DFT results

Calculations on D022 TiAl3 in I4/mmm with DFT (LDA) (remark: without LO-TO splitting) yield a highest optical phonon frequency at Γ of 355 1/cm.

With DFT-PBEsol, we obtain for RuNiSi2 in P2_1, monoclinic (ε_[001] = -0.8%, uniaxial) an E_strain of 0.666 meV atom⁻¹ and a longitudinal stress in uniaxial tension (+) or compression (−) of -2.128 GPa.

With HSE06@PBE, we obtain for Na2TaNbO6 in P4/mmm (+1.12% shear strain between [001] and [100]) a calculated Eg of 3.57 eV.

Calculations on Ta2CrCN2 in P-6m2 with DFT-PBE yield a DOS within ~0.2 eV of EF of 0.457 states/eV per atom.

With DFT-PBEsol, we obtain for rock-salt LaSb in Fm-3m, cubic (+1.5% isotropic strain within the (001) plane) (remark: doubtful) a DOS within ~0.2 eV of EF of 0.167 states/eV per atom.

Calculations on ScInSiGeO7 in P1, triclinic (+2.4% isotropic strain within the (001) plane) with DFT-PBEsol yield an electron effective mass of 0.42 m_0.

With DFT-r2SCAN, we obtain for Sn4SeTe3 in P4/mmm, tetragonal (-1.5% isotropic strain within the (001) plane) an atomic volume of 30.1 Å3/atom.

Calculations on BaB6 in Pm-3m, cubic with DFT-PBEsol yield a bulk modulus K of 151 GPa.

With DFT-PBEsol, we obtain for zinc-blende HgTe a ρ of 7.887 g/cm3, a mean distance to the closest neighbouring atom of 2.821 Å, a unit-cell edge length a of 6.514 Å and a mean Hg-site bond distance (CN = 4) of 2.821 Å. In the lab, it shows a density of 8.07 g/cm³ (coloradoite, natural mineral, specific gravity) and a = 6.44 Å (sphalerite).

Calculations on MgCoAu in Amm2, orthorhombic (pressure: 10 GPa) with DFT-PBE yield an electronic density of states at the Fermi level N(EF) of 0.726 states/eV per atom, a spin polarisation in the vicinity of the Fermi level of -51.59 % and a highest spin magnetic moment among all atomic sites of 1.484 μB.

Calculations on BaSnO2S in P4/mmm, tetragonal (pressure: 1.5 GPa) with DFT (LDA) (remark: doubtful) yield a DOS within ~0.2 eV of EF of 0.101 states/eV per atom.

Calculations on BiGa2N3 in P3m1, trigonal with DFT (LDA) (remark: doubtful) yield a heat of formation of -0.19 eV atom⁻¹.

Calculations on Hf2ZrTiO8 in Pmm2 (at 4.5 GPa) with DFT-PBEsol (remark: doubtful) yield an electron effective mass of 2.13 m_0.

With DFT-PBEsol, we obtain for W2RuFe3 in Ama2, orthorhombic (+1% isotropic strain within the (010) plane) (remark: doubtful) a longest W bond length in the first coordination shell of 2.943 Å and a lattice strain perpendicular to the (010) planes of -0.721 %.

Calculations on MoCo2Al in Fm-3m, cubic with PET-OMat-S (machine-learned potential) yield an atomic volume of 12.7 Å3/atom.

With DFT-PBEsol, we obtain for LiCoOSe in R3m, rhombohedral (pressure: 1.5 GPa) a volumetric change of -2.977 %.

Calculations on Ge2SeS in Pmc2_1, orthorhombic with GW (G0W0@PBEsol) yield a calculated direct gap Eg,dir of 1.413 eV. Experimentally, Ge2SeS (alloy, Pnma) has a smallest direct gap of 1.38 eV (polarised absorption and photoreflectance).

With LDA (VWN), we obtain for LuTmIn2 in Fm-3m, cubic a net magnetic moment μ of 0.29 μB/atom.

Calculations on Sc6InAlN8 in Pmmm, orthorhombic (ε_[100] = +1.5%, uniaxial) with DFT-PBE yield a unit-cell edge length a of 3.231 Å, a b lattice parameter of 6.336 Å, a lattice parameter c of 8.986 Å, a ρ of 4.726 g/cm3, a mean distance to the closest neighbouring atom of 2.191 Å and a minimum distance from Al to its nearest neighbors of 2.159 Å.

Calculations on tetragonal perovskite PbTiO3 (ε_[001] = -0.75%, uniaxial) with GW (G0W0@PBE) yield a calculated Eg of 3.57 eV.

With MACE-MPA-0 (machine-learned potential), we obtain for Ru2PtNiAl4 in Pm (remark: doubtful: it relaxed to a cell whose proportions differ from the given one's by over 8%) an atomic volume of 14.7 Å3/atom.

With r²SCAN+D3(BJ), we obtain for GaB3N4 in C2/m, monoclinic an electron effective mass of 0.69 m_0.

With MACE-MPA-0+D3(BJ) (machine-learned potential), we obtain for ScAlO3 in R3c, rhombohedral a bulk modulus K of 183 GPa. Experiment gives ScAlO3 (GdFeO3-type perovskite, Pnma) a bulk modulus of 218 GPa (isothermal, from high-pressure compression).

With AM05, we obtain for NaKTa2O6 in R3, rhombohedral (pressure: 2 GPa) (remark: doubtful) a mh* (harmonic average over directions) of 1.770 m_0.